Computed values

crystal, space group, case, functional, remark, volume [Å3/atom], measured
Cu3Sn, Pm-3m, -, r²SCAN+D3(BJ), -, 13.8, "Cu3Sn (Cmcm): volume = 14.29 Å³/atom (293 K, diffraction)"
orthorhombic Au2PRbS4, No. 23, -, GGA-PBEsol, -, 25.2, -
Ge5Si3, R3m, +1.2% uniaxial strain along [11-20], HSE, -, 21.9, -
cubic ordered Cs0.75K0.25Au, No. 221, -, r²SCAN-L, -, 46.6, -
tetragonal LaPd4Zn2, No. 139, -, r²SCAN+rVV10, -, 16.9, -
B1 gallium nitride, -, -, PET-MAD-S 1.6 (machine-learned potential), -, 9.4, GaN (P63mc): volume = 11.52 Å³/atom (diffraction)
tetragonal Ag2InSc3, No. 123, -, PET-MAD-S 1.6 (machine-learned potential), -, 20.8, -
tetragonal Al4As4BSb, No. 119, -, LAK, -, 22.9, -
tetragonal MnRuSn4, No. 97, -, HSE, -, 20.1, -
tetragonal Ag2Ba2Br2SeTe, No. 99, -, HISS+SOC, -, 29.8, -
rhombohedral ordered Zr0.5Ti0.5Sb, No. 166, -, r²SCAN, -, 23.4, -
antiperovskite CCo3Mg, -, -, LDA, -, 10.1, -
rhombohedral CaFNSr, No. 160, -, PET-MAD-S 1.6 (machine-learned potential), -, 17.6, -
In4Al2AsPSb4, C2, -, LDA, -, 29.4, -
cubic barium zirconate, No. 221, uniaxial strain ε = +2% along [001], optB88-vdW, -, 15.3, unstrained BaZrO3 (Pm-3m): volume = 14.73 Å³/atom (diffraction)
monoclinic Ge2Te5, No. 12, -, r²SCAN, -, 33.4, -
cubic Ba2O6RuZn, No. 225, uniaxial strain ε = +1% along [111], HSE, not the ground state, 13.1, -
monoclinic Ca2HfSb4Zr, No. 10, -, MS-PBEl, -, 28.3, -
orthorhombic HfSe2 (hafnium diselenide), No. 62, -, r²SCAN, -, 21.0, -
tetragonal C3TiZr2, No. 139, -, GGA-PBEsol, -, 11.9, -
rhombohedral La2O6SiZn, No. 148, -, GGA-PBEsol, -, 11.1, -
tetragonal Pt2ScSrZn, No. 119, -, HISS, -, 21.4, -
Pb2CdS2Se, P-3m1, -, optB88-vdW, -, 25.6, -
tetragonal CaSe2Sn, No. 123, -, GGA-PBEsol, -, 25.9, -